First-principles data

triclinic C8H6N2O2S4 [P-1], at 6 GPa; HSE06+D3; cell volume per atom 9.9 Å³ per atom [lab value: C8H6N2O2S4 (P-1) at ambient pressure: volume = 12.81 Å³/atom (298 K, diffraction)]
karrooite (MgTi2O5) [Cmcm], +0.8% biaxial strain in the (010) plane; PBEsol; cell volume per atom 11.4 Å³ per atom [lab value: unstrained MgTi2O5 (Cmcm): volume = 11.37 Å³/atom (diffraction)]
cubic RhCu7 [Fm-3m], +1% biaxial strain in the (001) plane; r2SCAN+rVV10; cell volume per atom 11.7 Å³ per atom
fcc Ar; rVV10 (remark: doubtful: two programs disagree under rVV10); cell volume per atom 34.6 Å³ per atom
brannerite-type ZnV2O6 [C2/m], +1% uniaxial strain along [001]; SevenNet-0+D3(BJ) (machine-learned potential); cell volume per atom 11.4 Å³ per atom [lab value: unstrained ZnV2O6 (C2): volume = 11.07 Å³/atom (diffraction)]
orthorhombic Pt5Al3 [Pbam]; HSE03; cell volume per atom 14.5 Å³ per atom
CoTa2Ge2 [C2/m]; r2SCAN; cell volume per atom 14.9 Å³ per atom
Nb2Pd3Pt3 [Pmmm]; HSE06; cell volume per atom 15.3 Å³ per atom